First-principles data

SnGeSi6 in P-42m, -1.2% biaxial strain in the (001) plane by DFT-r2SCAN => volume 22 Å³ per atom
hexagonal Ca3Sr3As4P2 in P-62m by DFT-PBEsol => volume 27 Å³ per atom
cubic Ni2Al in Fd-3m by TPSS => volume 12 Å³ per atom
rhombohedral Hg2Ga2Se3Te in R3m by rVV10 => volume 30 Å³ per atom
trigonal Sn2GePb9 in P3m1 by rMS-RPBEl => volume 40 Å³ per atom
Sr2AgGa3 in Pmm2 by DFT-PBEsol => volume 25 Å³ per atom
orthorhombic CoAg7 in Fmmm by BEEF-vdW => volume 18 Å³ per atom
orthorhombic WMoPt2 in Pmmm by rev-vdW-DF2 => volume 15 Å³ per atom
Pt4Hg in R-3m by OFR2 => volume 16 Å³ per atom
trigonal Mg2SnTe3 in P-3m1 by DFT-PBEsol => volume 28 Å³ per atom
monoclinic SiP (silicon phosphide) in C2/m by PET-MAD-S 1.6+D3(BJ) (machine-learned potential) => volume 20 Å³ per atom [lab value: SiP (Cmc21): volume 20.64 Å³/atom (293 K, diffraction)]
orthorhombic PdPt5Ag2 in Immm, uniaxial strain ∥ [001]: +0.8% by PET-OMat-S (machine-learned potential) => volume 16 Å³ per atom
TiNb2Mo3 in Cmm2 by MACE-MPA-0 (machine-learned potential) => volume 17 Å³ per atom
tetragonal MoIr in P4/mmm by optPBE-vdW => volume 15 Å³ per atom [lab value: MoIr (Pmma): volume 14.64 Å³/atom (diffraction)]
orthorhombic InAl5Sb6 in C222 by optPBE-vdW => volume 31 Å³ per atom
CsK2InCl6 in R3 by DFT (LDA) => volume 31 Å³ per atom